Calculated properties

DFT (r2SCAN) predicts that Ni2AuCuIn2 (P-6m2) has a volume per atom of 15.6 A^3/atom.

DFT (r2SCAN) gives Sr2TaNO3 (Immm) a volume per atom of 14.8 A^3/atom.

DFT (PBEsol) gives Mo2S3 (P21/m) (+0.5% uniaxial strain along [010]) a volume per atom of 16.0 A^3/atom. When unstrained Mo2S3 (P21/m) is measured, the volume is 16.48 Å³/atom (diffraction).

PET-OMAD-S (machine-learned potential) gives PbScAuSe3 (P21/m) (remark: doubtful: it relaxed to a cell whose proportions differ from the given one's by over 8%) a volume per atom of 23.4 A^3/atom.

hybrid DFT (HSE06) predicts that Al4Si2SeS (C2) has a volume per atom of 22.5 A^3/atom.

DFT (r2SCAN) gives ScHf3C2O2 (P3m1) a volume per atom of 12.2 A^3/atom.

DFT (PBEsol) predicts that Tl2GeSe3 (P-1) has a volume per atom of 28.2 A^3/atom.

SevenNet-0 (machine-learned potential) predicts that Nb3Si4C7 (R3m) has a volume per atom of 12.1 A^3/atom.

MACE-MPA-0 (machine-learned potential) gives Al3B3As4Sb2 (P3m1) a volume per atom of 20.2 A^3/atom.

DFT (r2SCAN) predicts that MgTiF6 (Fm-3m) has a volume per atom of 14.1 A^3/atom.

PET-OMat-S (machine-learned potential) predicts that W4IrPt3 (Fmm2) (-0.8% uniaxial strain along [010]) has a volume per atom of 15.4 A^3/atom.

DFT (PBEsol) gives MgInF5 (Immm) a volume per atom of 13.8 A^3/atom.

DFT (PBEsol) gives Co6HfTaTiSi6 (Fmm2) a volume per atom of 12.6 A^3/atom.

hybrid DFT (HSE06) gives K2Au (P6/mmm) a volume per atom of 35.9 A^3/atom.

EAM (force field) gives FeNi5 (P4/mmm) (under biaxial strain of +3% in the (001) plane) a volume per atom of 10.9 A^3/atom.

r2SCAN+D3(BJ) gives ordered W0.5Mo0.5S2 (Cmm2) a volume per atom of 18.2 A^3/atom.

MACE-MPA-0 (machine-learned potential) predicts that ordered Sr2AlGeAs0.5P0.5 (Pm) has a volume per atom of 29.5 A^3/atom.

DFT (r2SCAN) gives ZrPdCuTl (F-43m) a volume per atom of 17.5 A^3/atom.

HSE06+D3 predicts that GaSCl (Amm2) (under biaxial strain of +0.75% in the (001) plane) has a volume per atom of 28.5 A^3/atom.

vdW-DF3-opt1 gives 3R-GaSe a volume per atom of 24.3 A^3/atom. In experiments on GaSe (P63/mmc), the volume is 24.24 Å³/atom (diffraction).

optB88-vdW gives HfNi6Ge6 (P6/mmm) a volume per atom of 13.8 A^3/atom.

r2SCAN+rVV10+SOC gives K2UO4 (I4/mmm) (under biaxial strain of +1% in the (100) plane) a volume per atom of 17.7 A^3/atom. In experiments on unstrained K2UO4 (I4/mmm), the volume is 17.62 Å³/atom (diffraction).

DFT (r2SCAN) predicts that MgTl2SiTeSe3 (Cm) has a volume per atom of 28.7 A^3/atom.

r2SCAN+rVV10 gives Cu4InSn2Sb (Pmm2) a volume per atom of 17.9 A^3/atom.

DFT-LDA predicts that GaAl2Bi3 (P3m1) has a volume per atom of 30.9 A^3/atom.

GFN1-xTB (tight binding) gives Pb5HgSe6 (C2/m) (under biaxial strain of -0.75% in the (001) plane) a volume per atom of 25.4 A^3/atom.

DFT (r2SCAN) predicts that NaLi2IrH6 (P-3m1) has a volume per atom of 11.6 A^3/atom.

SevenNet-l3i5 (machine-learned potential) gives CoNiV2P4 (P-3m1) a volume per atom of 12.8 A^3/atom.

DFT (r2SCAN) predicts that CdHg4Se5 (I-4) (-1.5% biaxial strain in the (001) plane) has a volume per atom of 29.3 A^3/atom.

SCAN+rVV10 gives Mn3Si (Fm-3m) a volume per atom of 12.0 A^3/atom. In experiments on it, the volume is 11.71 Å³/atom (diffraction).

PET-OMAD-S+D3(BJ) (machine-learned potential) predicts that C8H6N2O2Se4 (P-1) (-0.8% biaxial strain in the (100) plane) has a volume per atom of 11.8 A^3/atom.

PET-OMat-S (machine-learned potential) predicts that MnCoNi14 (Amm2) (under uniaxial strain of -2.4% in the [010] direction) has a volume per atom of 10.8 A^3/atom.